1. NbRuSr₂O₆ in P4/mmm, tetragonal, -2% uniaxial strain along [001]: PBEsol near-Fermi-level density of states (DOS, window half-width ≈ 0.2 eV) 0.233 states/eV per atom, spin polarisation in the vicinity of the Fermi level 14.94 %, maximum atom-resolved spin moment 0.373 Bohr magnetons, total energy per atom referenced to zero strain 4.697 meV/atom, uniaxial stress (tension positive) -6.829 GPa
2. HgZnSeTe in Pmm2, orthorhombic, +0.5% biaxial strain in the (100) plane: PBE (remark: without LO-TO splitting) highest Γ-point phonon frequency 169 cm^-1
3. indium in C2/m, monoclinic: RPBE near-Fermi-level density of states (DOS, window half-width ≈ 0.4 eV) 0.497 states/eV per atom
4. InAlN2 in P3m1, +0.5% biaxial strain in the (0001) plane: PBEsol mean atomic volume 13.0 A^3/atom
5. MgCaAsI in Pmm2, orthorhombic: PBE (remark: without LO-TO splitting) highest Γ-point phonon frequency 325 cm^-1
6. ZnHgBr₄, free-standing 2D crystal: PBEsol theoretical direct band gap 2.180 eV
7. Al₄RhPt in P4/mmm, tetragonal, +1.5% uniaxial strain along [100]: LDA near-Fermi-level density of states (DOS, window half-width ≈ 0.2 eV) 0.424 states/eV per atom
8. Fe₈Lu₂Si in Amm2, orthorhombic: PBE net spin moment 1.38 μB/atom
9. Ge₈Si₇C in Cm, monoclinic, at 4 GPa: PBEsol near-Fermi-level density of states (DOS, window half-width ≈ 0.4 eV) 0.082 states/eV per atom
10. manganese(II) bromide in C2/m, monoclinic, +3% shear strain between [010] and [001]: LDA net spin moment 0.00 μB/atom
11. VZrH₄ in C2/m, monoclinic, on the lattice of ZrTiH4: PBEsol electronic density of states at the Fermi level N(E_F) 0.484 states/eV per atom, spin polarisation in the vicinity of the Fermi level 27.51 %, maximum atom-resolved spin moment 0.858 Bohr magnetons
12. MnNaCsH₆ in F4̄3m, cubic: PBE (remark: without LO-TO splitting) highest Γ-point phonon frequency 1676 cm^-1
13. thorium oxyselenide in P4/nmm, tetragonal: PBEsol (remark: without LO-TO splitting) highest Γ-point phonon frequency 441 cm^-1
14. Ti₂PbBaO₆ in I4mm, tetragonal, +2% biaxial strain in the (110) plane, other dimensions held: PBE total energy per atom referenced to zero strain 4.786 meV/atom, average in-plane stress (tensile positive) 2.950 GPa
15. MoW₂N₃ in R32, rhombohedral, R32 order with 42% unlike pairs: PBEsol near-Fermi-level density of states (DOS, window half-width ≈ 0.4 eV) 0.531 states/eV per atom, E_rel (reference: R32 ordering, 67% unlike pairs) -2.409 meV/atom
16. germanium tetraiodide in P4̄3m, cubic, on the lattice of SnI4: LDA theoretical direct band gap 0.928 eV
17. Zn₂GeSiN₄ in P2₁, monoclinic, +0.5% biaxial strain in the (001) plane: PBE total energy per atom referenced to zero strain 0.627 meV/atom, average in-plane stress (tensile positive) 1.777 GPa
18. antimony telluride, free-standing 2D crystal, +1.5% biaxial strain in its plane: HSE06 theoretical direct band gap 1.123 eV
19. GaInSe₃ in R32, rhombohedral: PBEsol wavenumber of the lowest-lying optical phonon at the Brillouin zone centre (negative if imaginary) 45.62 cm^-1
20. CdI2-type magnesium bromide, +0.5% biaxial strain in the (0001) plane: PET-OMat-S+D3(BJ) (machine-learned potential) mean atomic volume 26.5 A^3/atom
21. In₂Ti₄CN in P3̄m1, trigonal, +3% uniaxial strain along [11-20]: PBEsol mean lateral strain ε_lat -0.621 %
22. α-cristobalite silica, -2% uniaxial strain along [110]: non-SCC DFTB (tight binding) mean atomic volume 13.2 A^3/atom [experimental value: unstrained SiO2 (P41212): volume 14.27 Å³/atom (296 K, diffraction)]
23. Sn₂Ag₅Zr in Pmm2, orthorhombic, +2% biaxial strain in the (100) plane: PET-OMAD-S (machine-learned potential) (remark: doubtful: it relaxed to a cell whose proportions differ from the given one's by over 8%) mean atomic volume 19.1 A^3/atom
24. SnSc₂La₂Si in I4mm, tetragonal: PBE near-Fermi-level density of states (DOS, window half-width ≈ 0.2 eV) 1.404 states/eV per atom